DFT results

| Formula | Symmetry | Case | Theory | Remark | Result | observed |
|---|---|---|---|---|---|---|
| Ca₂RhAl₃ | P6₃/mmc, hexagonal | - | r²SCAN-L | - | DOS within ~0.4 eV of EF 0.492 states/eV per atom | - |
| lithium hexafluoroplatinate(IV) (Li₂PtF₆) | P4₂/mnm, tetragonal | (100) surface plane, 9.3 Å thick layer | r2SCAN | doubtful: the gap is so narrow that the bands may be crossed or inverted | calculated E_gap 0.11 eV | - |
| molybdenum monophosphide (MoP) | Pnma, orthorhombic | - | MACE-MPA-0 (machine-learned potential) | - | bulk modulus K 231 GPa | MoP (WC-type hexagonal, P-6m2): bulk modulus = 213 GPa (powder, 300 K, high-pressure synchrotron XRD) |
| LaCu₃S₃ | R3̄, rhombohedral | Bi_S, substituted fraction x = 1/12 | HSE06 | - | calculated largest gap near EF 1.208 eV; calculated HOMO-LUMO energy gap ΔEHL 0.000 eV | - |
| Ti₂Mo | I4/mmm, tetragonal | (001) surface plane, 18.9 Å thick layer | HSE06 | - | DOS within ~0.2 eV of EF 1.122 states/eV per atom | - |
| Ca₂PbBr₆ | P3̄1m, trigonal | - | PET-OMat-S+D3(BJ) (machine-learned potential) | - | mean atomic volume 33.5 Å^3/atom | - |
| Sr2Pt2Pd2P3 | I-4m2 | (100) surface, 4.2 Å film | HSE06 | doubtful: it includes the strain energy of another functional's geometry | surface energy γ 1.16 J/m2 | - |
| BiInSe₃ | Pnma, orthorhombic | (001) surface plane, 13.5 Å thick layer | HSE06 | - | calculated smallest valence-to-conduction band gap at the same k-point 2.117 eV | - |
| rhombohedral double perovskite Ba₂BiTaO₆ | - | Ir_Ta, substituted fraction x = 1/4 | r2SCAN | - | substitution energy E_sub 8.69 eV | - |
| HfRhNiSn | F4̄3m, cubic | - | PBEsol | - | formation energy -0.63 eV atom⁻¹ | - |
| CrCo₇ | Fm3̄m, cubic | Mo_Cr, substituted fraction x = 1/4 | r²SCAN+rVV10 | - | substitution energy E_sub 0.10 eV | - |
| CrWB₈ | Pmmm, orthorhombic | - | MACE-MPA-0 (machine-learned potential) | - | mean atomic volume 8.1 Å^3/atom | - |